DFT results

Crystal & Space group & Case & observed & Method & Remark & Result \\
\hline
GaMn2B6 & R-3m & using the Al2GaB6 cell parameters & - & r²SCAN & - & D(E) averaged from about 0.2 eV below to about 0.2 eV above E_F 0.351 states/eV per atom; DOS spin polarization near E_F 21.15 %; highest spin moment of any atom 3.558 μB \\
HgAg2O4 & I41/a & - & - & r²SCAN & - & density 8.887 g/cm³; mean NN distance 2.063 angstrom; unit-cell edge length a 5.954 angstrom; cell parameter along the c axis 10.13 angstrom; average distance from the Hg site to its 8 nearest neighbors 2.500 angstrom \\
GaAl2B6 & R-3m & - & - & LDA & - & V/N 8.6 Å³/atom \\
ordered Cs2AuP0.5As0.5 & Amm2 & - & - & r²SCAN & - & density 5.931 g/cm³; mean NN distance 3.046 angstrom; unit-cell edge length a 6.757 angstrom; length of lattice vector b 11.05 angstrom; cell parameter along the c axis 7.735 angstrom; average distance from Au to its 2 nearest neighbors 2.451 angstrom \\
BiAlCd2O6 & R3 & - & - & SevenNet-l3i5 (machine-learned potential) & - & bulk modulus K 136 GPa \\
CoW & Pmma & -0.75% isotropic strain within the (001) plane & - & r²SCAN & - & longest W–neighbour distance in the first coordination sphere 2.718 angstrom; perpendicular strain ε_⊥ along the (001) normal 0.584 % \\
Si2N2O & Cmc21 & +1.6% biaxial strain in the (100) plane, other dimensions held & - & PET-MAD-S 1.6 (machine-learned potential) & - & strain energy per atom 6.029 meV per atom; avg. in-plane stress (+ = tension) 5.163 GPa \\
Sr3GeO5 & P-43m & under an applied pressure of 15 GPa & - & HSE06 & - & calculated lowest direct bandgap 4.177 eV \\
ordered Ba1.5Sr0.5Au2Sn & C2 & - & - & PBEsol & - & bulk modulus K 50 GPa \\
PdSr3Ba2 & C2/m & - & - & HISS & - & V/N 52.6 Å³/atom \\
BaSiF6 & R-3m & +2% [0001] uniaxial strain & - & HSE06 & without LO-TO splitting & highest-frequency Γ mode without LO–TO splitting 717 cm⁻¹ \\
fcc Ir & Fm-3m & -0.75% [111] uniaxial strain & Ir (Fm-3m): product of resistivity and mean free path = 3.8 10⁻¹⁶ Ω m² (film, 295 K, by Fuchs' model, Fuchs-Sondheimer fit of resistivity against thickness) & MGGAC & - & D(E) averaged from about 0.2 eV below to about 0.2 eV above E_F 0.887 states/eV per atom; ⟨v_F⟩ 8.005 10⁵ m/s; Drude plasma energy ħω_p averaged over directions 10.61 eV; in-plane Drude plasma frequency 10.60 eV; bare c-axis plasma frequency ω_p,c 10.63 eV; product of resistivity and electron mean free path, averaged over directions 3.801 10⁻¹⁶ Ω m² \\
Ga2S2Se & Cc & -3% biaxial strain in the (001) plane & - & Hartree-Fock & - & frequency of the lowest Γ-point optical mode (negative values denote imaginary frequencies) 73.67 cm⁻¹ \\
WTa2B4 & Immm & - & - & HSE06 & - & D(E) averaged from about 0.2 eV below to about 0.2 eV above E_F 0.253 states/eV per atom \\
CaF2-type FeSi2 & - & -1% isotropic strain within the (111) plane & - & PBEsol & - & frequency of the lowest Γ-point optical mode (negative values denote imaginary frequencies) 309.4 cm⁻¹ \\
VMgI4 & R-3m & +2.4% [11-20] uniaxial strain & - & optB88-vdW+U & - & net magnetic moment μ 0.50 μB/atom \\
MgCd3Zn3Te7 & R3m & - & - & PBEsol+D3(BJ) & - & harmonic average of the effective mass of holes over crystal directions 0.210 m₀ \\
CoRhCaP2 & I-4m2 & applied [110]–[001] shear of +3% & - & r²SCAN & - & frequency of the lowest Γ-point optical mode (negative values denote imaginary frequencies) 146.0 cm⁻¹ \\
Ta3Pd & Pm-3n & - & - & PET-OMAD-S (machine-learned potential) & - & E_form -0.17 eV per atom \\
HfNbW2C4 & Pmm2 & - & - & PET-OMAD-S (machine-learned potential) & - & V/N 10.9 Å³/atom \\
SnIrCoSc3 & I4/mmm & - & - & PBEsol & - & mixing enthalpy with respect to P4/mmm Sc3Ir2Sn and P4/mmm Sc3Co2Sn -8.093 meV per atom; Hill-averaged Poisson ratio 0.307; aggregate compressional wave velocity V_P 4.564 km s⁻¹; S-wave velocity of the polycrystalline material 2.407 km s⁻¹; Debye temperature Θ_D from the average sound velocity 306.9 K \\
W2HfO8 & P-3m1 & - & - & mBEEF & - & calculated bandgap energy 4.09 eV \\
AgBiSBr2 & Cmcm & - & - & r²SCANh & - & calculated bandgap energy 1.30 eV \\
Ba3As2 & P-3m1 & - & Ba3As2 (phase not stated): density = 4.1 g/cm³ (288 K) & PBEsol & - & density 5.106 g/cm³; mean NN distance 3.306 angstrom; unit-cell edge length a 5.537 angstrom; cell parameter along the c axis 6.881 angstrom; mean first-shell distance ⟨R⟩ for the Ba site 3.380 angstrom \\